crystal & symmetry & system & functional & result & observed \\
\hline
Ge$_{9}$Si$_{5}$ & Cm & - & GFN1-xTB (tight binding) & calculated max. energy gap near E$_{F}$ 0.208 eV; calculated HOMO-LUMO gap 0.208 eV & - \\
CuBS2 & I-42d & Si substituting for B, under +0.5% of biaxial strain in the (001) plane (on the ordered crystal's own axes), 25% Si & PBE+D4 & calculated max. energy gap near E$_{F}$ 1.579 eV; calculated HOMO-LUMO gap 0.000 eV & CuBS2 (I-42d): optical gap 3.61 eV (at an unstated temperature, by diffuse reflectance, on a powder) \\
scandium gallium aluminum nitride (ScGaAlN$_{3}$) & Imm2 & neutral antisite Ga on the Al sublattice (Ga$_{Al}$), 30-atom host supercell & revPBE & calculated max. energy gap near E$_{F}$ 1.708 eV; calculated HOMO-LUMO gap 1.708 eV & - \\
titanium vanadium molybdenum oxide (TiV$_{2}$MoO$_{10}$) & P4mm & Cl dopant on an O site (Cl$_{O}$) (next to 1 V), 10% Cl-doped & hybrid DFT (HSE06) & calculated max. energy gap near E$_{F}$ 1.607 eV; calculated HOMO-LUMO gap 1.177 eV; total spin magnetic moment of the cell 0.999 μ_B; maximum spin magnetic moment on a single atom 0.764 μ_B & - \\